When a Cr atom occupying an Al lattice site (6-fold site) in andalusite (Al2O5Si) (1 in 8) is calculated with r2SCAN+rVV10, the net spin moment of the cell is 3 μB and the largest spin moment on one atom is 2.498 μB.

When the (100) surface plane of Al3CuNd in I4mm, #107 (6.3 Å film) is calculated with DFT (PBEsol), the surface energy is 1.46 J/m².

When a Be atom occupying an In lattice site in InNTi2 in P63/mmc, #194 (1 in 8) is calculated with DFT (PBEsol), the substitution energy is 0.93 eV.

When Al2Ni5Pd6Pt3 in C2, #5 is calculated with EAM (force field), the bulk modulus is 184 GPa.

When the (110) surface of Sn5SSe4 in I4/mmm (11.8 Å film) is calculated with DFT (r2SCAN), the surface energy is 0.03 J/m².

When the (110) surface plane of NiRu4Zr5 in P4/mmm, #123 (4.5 Å film) is calculated with DFT (r2SCAN) (remark: doubtful), the density of states within about 0.2 eV of the Fermi level is 0.621 states/eV per atom.

We ran DFT (PBEsol) on CuNb2Zn3 in P63/mmc, #194 and found that its density of states within about 0.4 eV of the Fermi level is 0.843 states/eV per atom.

When SrCaSe2S2 in Pnc2 is calculated with revPBE0 (remark: doubtful: it includes the strain energy of another functional's geometry), the energy of mixing from SrCaSe4 and SrCaS4 in the P4/nbm structure is 17.61 meV/atom.

We ran HSEsol on the (100) surface plane of Ca2MoO5 in C2, #5 (8.6 Å film) (remark: doubtful: it includes the strain energy of another functional's geometry) and found that its surface energy is 1.06 J/m².

When AsGa2P in P21/m, #11 is calculated with DFT (r2SCAN), the volume is 21.7 Å³ per atom.

We ran PBEsol+D3(BJ) on the (100) surface plane of Ca2SrZn2 in Cmmm, #65 (8.8 Å film) (remark: doubtful) and found that its density of states within about 0.2 eV of the Fermi level is 0.938 states/eV per atom.

We ran DFT (PBEsol) on neutral Au on the Ag site in AgAuCuIn3 in C2/m, #12 (36-atom cell, from the pure elements) and found that its defect formation energy is -0.30 eV.

We ran MS-PBEl on α-Ta2C in P-3m1 and found that its density of states within about 0.4 eV of the Fermi level is 0.263 states/eV per atom.

We ran MACE-MPA-0 (machine-learned potential) on Ba3Ge2Mg in Ibam, #72 (remark: without LO-TO splitting) and found that its top optical phonon is 195 cm⁻¹.

We ran DFT (r2SCAN) on the (11-20) surface plane of As2In2Mg in P63/mmc, #194 (8.1 Å film) and found that its surface energy is 0.61 J/m².

We ran DFT (r2SCAN) on an Au atom occupying a Cu lattice site in Cu4InMg in F-43m, #216 (1 in 16) and found that its density of states within about 0.4 eV of the Fermi level is 0.379 states/eV per atom.

We ran optPBE-vdW on a neutral vacancy on the P sublattice (site 2 of 4) in Al3In3P4Sb2 in P1, #1 (24-atom cell) and found that its computed gap between filled and empty levels is 0.000 eV.

When CuS8W2Zn in C2, #5 is calculated with DFT (LDA), the density of states within about 0.4 eV of the Fermi level is 0.360 states/eV per atom.

When Cu2MoSe4 in I-42m is calculated with optPBE-vdW (remark: doubtful: it includes the strain energy of another functional's geometry), the energy of formation is -0.33 eV per atom.

When Mo8Ta3 in C2/m, #12 is calculated with DFT (PBEsol), the lowest optical phonon at the zone centre (negative if imaginary) is 132.4 cm⁻¹.

When the (110) surface plane of Ag2GeS2Se in Cmc21, #36 (18.0 Å film) is calculated with hybrid DFT (HSE06), the surface energy is 0.24 J/m².

We ran hybrid DFT (HSE06) on the (10-10) surface plane of LaP2Y in R-3m, #166 (10.6 Å film) and found that its computed smallest direct gap is 0.500 eV.

We ran r2SCAN+rVV10 on a Sn atom occupying a Bi lattice site in BiNaO6Zr2 in R3, #146 (1 in 4) and found that its net spin moment of the cell is 1 μB and its largest spin moment on one atom is 0.219 μB.

We ran vdW-DF-C09 on a sheet of PH4I in P4/nmm (2 layers) and found that its electron affinity is 3.08 eV.

When Sn2Si5CGe6 in P1 is calculated with AM05, the computed widest gap near the Fermi level is 0.436 eV and the computed gap between filled and empty levels is 0.436 eV.

When a neutral H interstitial in Hf4NbN4 in I4/m (36-atom cell, from the pure elements) is calculated with hybrid DFT (HSE06) (remark: doubtful: it includes the strain energy of another functional's geometry), the defect formation energy is -0.53 eV.

We ran SCAN on Hg substituting for Al in W6IrAl in Pm-3 (1 in 4) and found that its density of states within about 0.4 eV of the Fermi level is 0.717 states/eV per atom.

We ran r2SCAN+rVV10+SOC on the (11-20) surface plane of BrCa4IN2 in R-3m, #166 (7.4 Å film) and found that its ionization potential is 3.46 eV.

When a (010) slab of AgNbRb2S4 (about 14 Å thick, with Te for the outermost S) is calculated with vdW-DF-cx, the ionization potential is 4.66 eV.

When Se substituting for S (site 3 of 4) in KYGeS4 in P21 (1 in 16) is calculated with DFT (r2SCAN), the computed widest gap near the Fermi level is 2.786 eV and the computed gap between filled and empty levels is 2.786 eV. In experiments on undoped KYGeS4 (P21), the band gap is 3.15 eV.

When the (010) surface plane of Cs4IrO4 in C2/m, #12 (13.3 Å film) is calculated with hybrid DFT (HSE06), the ionization potential is 3.78 eV.

When the (10-10) surface plane of AlCa2Zn3 in P63/mmc, #194 (4.8 Å film) is calculated with DFT (PBEsol) (remark: doubtful), the density of states within about 0.2 eV of the Fermi level is 0.767 states/eV per atom.